Computed values

formula; space group; system; method; remark; result; lab value
MgYInCu; F4̄3m, cubic; fixed MgYAgCu cell; r2SCAN meta-GGA; -; bulk resistivity at room temperature 15.8 μΩ·cm; -
InZrTe; P4/nmm, tetragonal; -; HSE06 hybrid DFT; -; computed bandgap energy 0.00 eV; -
RbAgZnO2; I4mm; -; SevenNet-l3i5 (machine-learned potential); without LO-TO splitting; highest optical phonon frequency at Γ 770 1/cm; -
Ti₅NbCN₅; P3m1, trigonal; -; DFT (PBEsol); -; cell volume per atom 9.6 Å^3/atom; -
Rb2CsKAg4S4; C2/m; -1% biaxial strain in the (100) plane; r2SCAN meta-GGA; -; "E(ε) − E(0) 1.867 meV atom⁻¹; ⟨σ∥⟩ (tension positive) -1.117 GPa"; -
Mo₂TiS₃Se₃; P3m1, trigonal; fixed Hf₂TiS₃Se₃ cell; rVV10; without LO-TO splitting; highest optical phonon frequency at Γ 299 1/cm; -
Ta₂Mo₃N₅; P6̄m2, hexagonal; -; PET-OMat-S (machine-learned potential); -; "Hill-averaged shear modulus GH 171.5 GPa; isotropic Young's modulus in the Voigt–Reuss–Hill (VRH) scheme 442.5 GPa; elastic modulus C11 588.3 GPa; elastic modulus C12 211.9 GPa; elastic modulus C13 227.5 GPa; elastic modulus C33 659.4 GPa"; -
CaAg₂GeS₄; I222, orthorhombic; -; r2SCAN meta-GGA; -; electron band mass 0.27 m_e; -
Zr₆PtZn; Pm3̄, cubic; -; MACE-MPA-0 (machine-learned potential); -; minimum optical phonon frequency ω_min at the Γ point (imaginary modes negative) 58.14 1/cm; -
KCuC₂; P4₂/mmc, tetragonal; -; HSE06 hybrid DFT; -; "cell length a 4.920 Å; unit-cell parameter c 7.825 Å; crystallographic density Dx 2.221 g/cm^3; mean NN distance 1.881 Å"; a = 4.908 Å (X-ray powder diffraction)
SrHOBr; P6₃mc, hexagonal; -; DD-r2SCANH; -; computed bandgap energy 7.51 eV; -
Zr₂Ag₃; I4/mmm, tetragonal; -; DFT (PBEsol); -; "electronic density of states near the Fermi level (within about 0.2 eV) 0.998 states/eV per atom; elastic modulus C11 126.1 GPa; elastic modulus C12 134.0 GPa; elastic modulus C13 115.3 GPa; elastic modulus C33 152.6 GPa; elastic modulus C44 55.29 GPa"; -
Cs3AuBr2; I4/mmm; on the lattice of Cs3AuI2; HSE06 hybrid DFT; -; "mean NN distance 3.810 Å; average nearest-neighbor distance at the 6-coordinate Br site 3.855 Å"; -
Cs3KAu4; Pm-3m; -; PET-MAD-S 1.6 (machine-learned potential); -; "Hill-averaged shear modulus GH 6.54 GPa; isotropic Young's modulus in the Voigt–Reuss–Hill (VRH) scheme 16.41 GPa; elastic modulus C11 29.06 GPa; elastic modulus C12 2.15 GPa; elastic modulus C44 3.85 GPa; Hill-averaged Poisson ratio 0.254"; -
Ti₃AuN; Pm3̄m, cubic; +3% equibiaxial strain in (001); PET-OMat-S (machine-learned potential); -; minimum optical phonon frequency ω_min at the Γ point (imaginary modes negative) 110.8 1/cm; -
Mn2FeSi3; Cmmm; -; DFT (PBEsol); -; computed bandgap energy 0.00 eV; -
SrZn2F6; P-31m; -2% uniaxial strain along [1-100]; DFT (PBEsol); -; static k value 7.9; -
BaSrC4; P-1; -; r2SCAN meta-GGA; -; formation energy per atom -0.19 eV per atom; -
TiWGe; I4mm, tetragonal; -; HSE06 hybrid DFT; -; ΘD (elastic) 429.3 K; -
Cr4Te5Se3; R3; -; SevenNet-0 (machine-learned potential); -; cell volume per atom 22.2 Å^3/atom; -
WTi₂Al; P4₂/mmc, tetragonal; -; HSE06 hybrid DFT; -; computed bandgap energy 0.00 eV; -
InAlTe3; C2/m; -; DFT-LDA; doubtful: it includes the strain energy of another functional's geometry; formation energy per atom -0.24 eV per atom; -
LiBiSSe; R3m, rhombohedral; -; PET-OMAD-S (machine-learned potential); -; "Hill-averaged shear modulus GH 23.40 GPa; isotropic Young's modulus in the Voigt–Reuss–Hill (VRH) scheme 59.04 GPa; elastic modulus C11 83.14 GPa; elastic modulus C12 29.51 GPa; elastic modulus C13 24.20 GPa; elastic modulus C33 57.18 GPa"; -
InSn; P4/mmm, tetragonal; -; optPBE-vdW; -; "electronic density of states near the Fermi level (within about 0.2 eV) 0.614 states/eV per atom; direction-averaged ωp 8.938 eV; in-plane Drude plasma frequency 9.376 eV; c-axis unscreened plasma energy 7.990 eV; orientation-averaged ρλ product 8.255 10⁻¹⁶ Ω m²; ab-plane ρ × λ 7.624 10⁻¹⁶ Ω m²"; -